## FeCo$_{5}$Al$_{4}$ in P4/mmm, pressure: 15 GPa
PET-OMat-S (machine-learned potential) results
cell volume per atom: 11 Å^3/atom

## SrLi$_{2}$Pt in Cmcm
PET-OMat-S (machine-learned potential) results
cell volume per atom: 23 Å^3/atom

## LiVRhTl in F$\bar{4}$3m
vdW-DF-C09 results
cell volume per atom: 15 Å^3/atom

## InBN$_{2}$ in P3m1
r2SCAN+rVV10 results
cell volume per atom: 13 Å^3/atom

## MnB4 in Immm
DFT-PBEsol results
cell volume per atom: 7 Å^3/atom
observed: MnB4 (C2/m): volume 7.33 Å³/atom (diffraction)

## CuZnInSe$_{3}$ in Cm
DFT-r2SCAN results
cell volume per atom: 24 Å^3/atom

## B2 PdAl in Pm-3m, +0.8% biaxial strain in the (001) plane
DFT (LDA) results
remark: doubtful: the k-mesh, or the interpolation on it, may be too coarse
cell volume per atom: 14 Å^3/atom

## C$_{3}$H$_{5}$AuClN in P2$_{1}$/m, pressure: 4 GPa
HSE06+D3 results
cell volume per atom: 10 Å^3/atom

## NpO2 in Fm-3m
r2SCAN-L results
cell volume per atom: 13 Å^3/atom
observed: volume 13.37 Å³/atom (diffraction)

## TiNb$_{2}$Mo in Immm
r2SCAN-L results
cell volume per atom: 17 Å^3/atom

## Mn$_{2}$CoPt$_{2}$Pd$_{3}$ in Amm2
PET-OMat-S (machine-learned potential) results
cell volume per atom: 15 Å^3/atom

## SnHg4SeTe4 in Imm2
PET-OMat-S (machine-learned potential) results
cell volume per atom: 37 Å^3/atom

## Cr$_{3}$Te$_{4}$ in R$\bar{3}$
HISS results
cell volume per atom: 22 Å^3/atom

## Ti$_{5}$Rh$_{3}$ in Im$\bar{3}$m
DFT-HSE06 results
cell volume per atom: 15 Å^3/atom

## TlInCdGeTe$_{4}$ in I222
DFT-PBEsol results
cell volume per atom: 30 Å^3/atom

## Au$_{4}$Ga$_{3}$Bi$_{3}$ in P3m1, -1% biaxial strain parallel to (0001)
MACE-MPA-0 (machine-learned potential) results
cell volume per atom: 24 Å^3/atom

## Sr$_{2}$HfSnO$_{6}$ in Fm$\bar{3}$m, pressure: 10 GPa
DFT-PBEsol results
cell volume per atom: 13 Å^3/atom

## Sn$_{2}$GeS$_{6}$ in R$\bar{3}$
vdW-DF-C09 results
cell volume per atom: 21 Å^3/atom

## Fe$_{4}$Pt$_{5}$Ni in P4/mmm, pressure: 3 GPa
PET-OMat-S (machine-learned potential) results
cell volume per atom: 14 Å^3/atom

## PdLi$_{8}$ in I4/mmm
BEEF-vdW results
cell volume per atom: 17 Å^3/atom

## hcp Li in P63/mmc
DFT (LDA) results
cell volume per atom: 19 Å^3/atom
observed: volume 21.34 Å³/atom (78 K, diffraction)

## Al2TaNbO8 in Pnc2, at 12 GPa
DFT-PBEsol results
cell volume per atom: 10 Å^3/atom

## Hf$_{4}$GaO$_{8}$ in F$\bar{4}$3m
SevenNet-0 (machine-learned potential) results
cell volume per atom: 16 Å^3/atom

## monoclinic AlNbO4 in C2/m
DFT-PBEsol results
cell volume per atom: 12 Å^3/atom

## BaIn$_{6}$Pb$_{2}$ in P4/mmm
DFT-r2SCAN results
cell volume per atom: 30 Å^3/atom

## TaCoRu in P6$_{3}$/mmc
HISS results
cell volume per atom: 13 Å^3/atom

## PdAuAgSn$_{2}$ in P3m1
DFT-PBEsol results
cell volume per atom: 20 Å^3/atom

## Re$_{3}$FePdNi$_{3}$ in P4mm
DFT-HSE06 results
remark: doubtful
cell volume per atom: 13 Å^3/atom

## MoFeIr$_{2}$ in P4/mmm, +2.4% [001] uniaxial strain
MACE-MPA-0 (machine-learned potential) results
cell volume per atom: 14 Å^3/atom

## ScRhIn$_{5}$ in P4/mmm
DFT-PBEsol results
cell volume per atom: 21 Å^3/atom

## MnPd2In in Fm-3m, +2% biaxial strain in the (001) plane
SevenNet-l3i5 (machine-learned potential) results
cell volume per atom: 17 Å^3/atom

## CH6F6N3As in R-3m
PET-OMat-S+D3(BJ) (machine-learned potential) results
cell volume per atom: 10 Å^3/atom